Crystal & Symmetry & Case & Functional & Result & lab value \\
\hline
NaLi$_3$(SO$_4$)$_2$ & P$\bar{3}$, No. 147 & - & DFT-HSE06 & calculated least direct gap 7.95 eV; density 2.62 g/cm³; energy above competing phases 44 meV/atom & - \\
AgPdO$_3$ & Cmmm, No. 65 & - & DFT-PBEsol & net magnetic moment 0.0 μB per atom & - \\
CsCuI$_2$ & C2/c, No. 15 & - & DFT-HSE06 & calculated least direct gap 3.70 eV & - \\
K$_2$NbO$_3$(OH) & Cm, No. 8 & - & DFT-HSE06 & calculated band gap 3.1 eV & - \\
Rb$_2$AgVS$_4$ & Fddd, No. 70 & - & r2SCAN+rVV10 & shear modulus 10 GPa; Young's modulus 25 GPa & - \\
Eu2Sc2O5 & Ima2 & - & DFT-r2SCAN & density 5.97 g/cm³; energy above competing phases 67 meV/atom; cohesive energy 6.41 eV/atom & - \\
Ti$_4$V$_3$C$_2$N$_5$ & I4/mmm, No. 139 & - & DFT-r2SCAN & largest atomic moment 0.90 μB; magnetisation 0.00 T; size of the spin polarisation at Fermi level 0.0 % & - \\
CsCu$_2$As & I4$_1$/amd, No. 141 & - & DFT-HSE06 & calculated least direct gap 2.03 eV; density 4.57 g/cm³; energy above competing phases 45 meV/atom & - \\
LiTaSe$_2$ & R3m, No. 160 & - & DFT-r2SCAN & formation energy -1.1 eV per atom & - \\
Rb3TlAsTe4 & P3 & - & DFT-HSE06 & calculated least direct gap 1.60 eV & - \\
Ba$_3$Hf$_2$SnO$_9$ & P$\bar{3}$m1, No. 164 & - & DFT-r2SCAN & density 7.93 g/cm³; energy above competing phases -1 meV/atom; cohesive energy 6.45 eV/atom & - \\
K$_2$PdTeO$_5$ & P2$_1$/m, No. 11 & - & DFT-r2SCAN & bulk modulus 81 GPa & - \\
thorium oxyfluoride & P2$_1$/m, No. 11 & - & DFT-r2SCAN & density 7.58 g/cm³; cohesive energy 6.94 eV/atom & ThOF2 (phase not stated): density = 9.1 g/cm³ \\
ScNiP & Pnma & - & DFT-PBE & net magnetic moment 0.0 μB per atom & - \\
manganese(III) sulfate & Pbcn, No. 60 & - & r2SCAN+U & formation energy -1.7 eV per atom & Mn2(SO4)3 (amorphous): formation enthalpy = -2768 kJ/mol (298 K) \\
InZrSe$_3$ & P$\bar{3}$m1, No. 164 & - & DFT-HSE06 & calculated least direct gap 1.58 eV & - \\
Ba$_3$InO & Pm$\bar{3}$m, No. 221 & - & r2SCAN+rVV10 & net magnetic moment 0.1 μB per atom & - \\
GdZr$_2$B$_6$ & P6$_3$/mmc, No. 194 & - & DFT-r2SCAN & volume 11 Å³ per atom & - \\
zinc molybdate & P3$_1$21, No. 152 & - & DFT-r2SCAN & volume 18 Å³ per atom & ZnMoO4 (P-1): volume = 14.27 Å³/atom (diffraction) \\
LiSnF$_3$ & R3m, No. 160 & compare: mixture & PBEsol against the same mixture & energy in PBEsol above the mixture of its competing phases 9 meV per atom & - \\
CaInGa & P6$_3$/mmc, No. 194 & NSP calculation & DFT-r2SCAN & formation energy -0.5 eV per atom & - \\
perovskite LaNiO$_3$ & R$\bar{3}$c, No. 167 & u: 8.9, double counting: following, kelvin: 600 & PBEsol+DMFT at 600 K with U = 8.9 eV and no U on the anions, paramagnetic & paramagnet's gap by DMFT 0.0 eV; paramagnet's largest lasting local moment along one axis by DMFT 1.2 μB; largest instantaneous local moment along one axis by DMFT 1.55 μB & LaNiO3 (R-3c): band gap = 0 eV (a metal, no gap) \\
Ba$_2$BeSe$_2$F$_2$ & Ibam, No. 72 & - & r2SCAN+rVV10 & density 5.16 g/cm³; energy above competing phases 109 meV/atom; cohesive energy 4.99 eV/atom & - \\
CsCu$_2$H$_3$ & C2, No. 5 & - & a learned potential, on a structure that the potential relaxed and DFT didn't & volume by a learned potential, on a structure that it relaxed and DFT didn't 16.39 Å³ per atom; formation energy by a learned potential, on a structure that it relaxed and DFT didn't 0.004 eV per atom; energy above rivals by a learned potential, on a structure that it relaxed and DFT didn't 99 meV per atom & - \\